Computed values

BiZnCoLa2 in #123 by r²SCAN+rVV10 => shear modulus 34.7 GPa, Young's modulus 88.7 GPa, Poisson ratio 0.28, density 7.97 g/cm³, hydrostatic bulk modulus 65.3 GPa, universal anisotropy index 0.40
Cu2InGaSe4 in I-42m by r2SCAN meta-GGA => shear modulus 27.3 GPa, Young's modulus 71.9 GPa, Poisson ratio 0.32, density 5.63 g/cm³, hydrostatic bulk modulus 65.9 GPa, universal anisotropy index 0.89
Y4SiAsTe2 in #10 by r²SCAN+rVV10 => shear modulus 46.6 GPa, Young's modulus 115 GPa, Poisson ratio 0.23, density 5.50 g/cm³, hydrostatic bulk modulus 71.1 GPa, universal anisotropy index 0.76
Rb2Nb3O5Cl7 in C2/c by r2SCAN meta-GGA => shear modulus 15.8 GPa, Young's modulus 41.1 GPa, Poisson ratio 0.30, density 3.28 g/cm³, hydrostatic bulk modulus 28.2 GPa, universal anisotropy index 3.0
Sn4AuK3 in #59 by r2SCAN meta-GGA => shear modulus 8.4 GPa, Young's modulus 21.6 GPa, Poisson ratio 0.29, density 4.51 g/cm³, hydrostatic bulk modulus 15.7 GPa, universal anisotropy index 2.1
C12H10ClNO2Ru in #2 by r²SCAN+rVV10 => shear modulus 6.6 GPa, Young's modulus 17.4 GPa, Poisson ratio 0.31, density 2.09 g/cm³, hydrostatic bulk modulus 15.2 GPa, universal anisotropy index 2.7
Y3AsO7 in #63 by r2SCAN meta-GGA => shear modulus 100 GPa, Young's modulus 254 GPa, Poisson ratio 0.26, density 5.53 g/cm³, hydrostatic bulk modulus 179 GPa, universal anisotropy index 0.09
NiTmB4 in #55 by r2SCAN meta-GGA => shear modulus 158 GPa, Young's modulus 380 GPa, Poisson ratio 0.20, density 8.04 g/cm³, hydrostatic bulk modulus 209 GPa, universal anisotropy index 0.36
CuDyPbSe3 in #62 by r2SCAN meta-GGA => shear modulus 25.9 GPa, Young's modulus 66.7 GPa, Poisson ratio 0.29, density 7.64 g/cm³, hydrostatic bulk modulus 52.0 GPa, universal anisotropy index 0.58; vs measured: CuDyPbSe3 (orthorhombic): density 7.734 g/cm³ (calculated from X-ray cell)
Zn2Ir3MgY3 in #38 by r2SCAN meta-GGA => shear modulus 41.5 GPa, Young's modulus 111 GPa, Poisson ratio 0.34, density 9.51 g/cm³, hydrostatic bulk modulus 113 GPa, universal anisotropy index 0.36
In11S16 in P-4m2 by r2SCAN meta-GGA => shear modulus 18.5 GPa, Young's modulus 49.8 GPa, Poisson ratio 0.34, density 4.54 g/cm³, hydrostatic bulk modulus 53.3 GPa, universal anisotropy index 1.4
IrZrSi in #189 by r2SCAN meta-GGA => shear modulus 118 GPa, Young's modulus 300 GPa, Poisson ratio 0.27, density 10.8 g/cm³, hydrostatic bulk modulus 221 GPa, universal anisotropy index 0.02
Au2MgSc in #225 by r2SCAN meta-GGA => shear modulus 38.4 GPa, Young's modulus 103 GPa, Poisson ratio 0.34, density 10.5 g/cm³, hydrostatic bulk modulus 106 GPa, universal anisotropy index 0.82
Y3CoGa3Sn2 in P-62m by r2SCAN meta-GGA => shear modulus 43.3 GPa, Young's modulus 108 GPa, Poisson ratio 0.25, density 6.63 g/cm³, hydrostatic bulk modulus 70.1 GPa, universal anisotropy index 0.92
MgV4O8 in C2 by r²SCAN+U => shear modulus 59.9 GPa, Young's modulus 156 GPa, Poisson ratio 0.30, density 4.06 g/cm³, hydrostatic bulk modulus 131 GPa, universal anisotropy index 0.49
Sn4Ba5 in #12 by r2SCAN meta-GGA => shear modulus 17.0 GPa, Young's modulus 42.0 GPa, Poisson ratio 0.24, density 5.20 g/cm³, hydrostatic bulk modulus 25.4 GPa, universal anisotropy index 0.78
AuMg3Ca4 in #123 by r2SCAN meta-GGA => shear modulus 14.7 GPa, Young's modulus 38.1 GPa, Poisson ratio 0.29, density 3.07 g/cm³, hydrostatic bulk modulus 30.1 GPa, universal anisotropy index 2.9
MoAl6Sr4O16 in #119 by r2SCAN meta-GGA => shear modulus 43.6 GPa, Young's modulus 113 GPa, Poisson ratio 0.30, density 3.38 g/cm³, hydrostatic bulk modulus 93.9 GPa, universal anisotropy index 0.73
CuCeSe2 in #14 by r2SCAN meta-GGA => shear modulus 33.8 GPa, Young's modulus 86.2 GPa, Poisson ratio 0.27, density 6.57 g/cm³, hydrostatic bulk modulus 62.6 GPa, universal anisotropy index 0.28
Au3Ba4 in #12 by r2SCAN meta-GGA => shear modulus 8.7 GPa, Young's modulus 22.8 GPa, Poisson ratio 0.32, density 6.38 g/cm³, hydrostatic bulk modulus 20.9 GPa, universal anisotropy index 0.26
Sc2Pd9Au in P4/mmm by r2SCAN meta-GGA => shear modulus 52.7 GPa, Young's modulus 143 GPa, Poisson ratio 0.35, density 11 g/cm³, hydrostatic bulk modulus 164 GPa, universal anisotropy index 1.5
ZnMgGeO4 in #74 by r2SCAN meta-GGA => shear modulus 91.5 GPa, Young's modulus 236 GPa, Poisson ratio 0.29, density 5.28 g/cm³, hydrostatic bulk modulus 186 GPa, universal anisotropy index 0.23
AlFeSm3S7 in #173 by r2SCAN meta-GGA => shear modulus 31.5 GPa, Young's modulus 81.4 GPa, Poisson ratio 0.29, density 4.92 g/cm³, hydrostatic bulk modulus 65.7 GPa, universal anisotropy index 0.12
magnesite (magnesium carbonate) by r2SCAN meta-GGA => shear modulus 71.7 GPa, Young's modulus 179 GPa, Poisson ratio 0.25, density 3.02 g/cm³, hydrostatic bulk modulus 113 GPa, universal anisotropy index 0.73; vs measured: shear modulus 68 GPa (magnesite), Young's modulus 169.7 GPa (magnesite), Poisson's ratio 0.247 (magnesite), density 3.01 g/cm³ (magnesite, at STP), bulk modulus 107 GPa (calcite structure, powder, 300 K, high-pressure energy-dispersive XRD)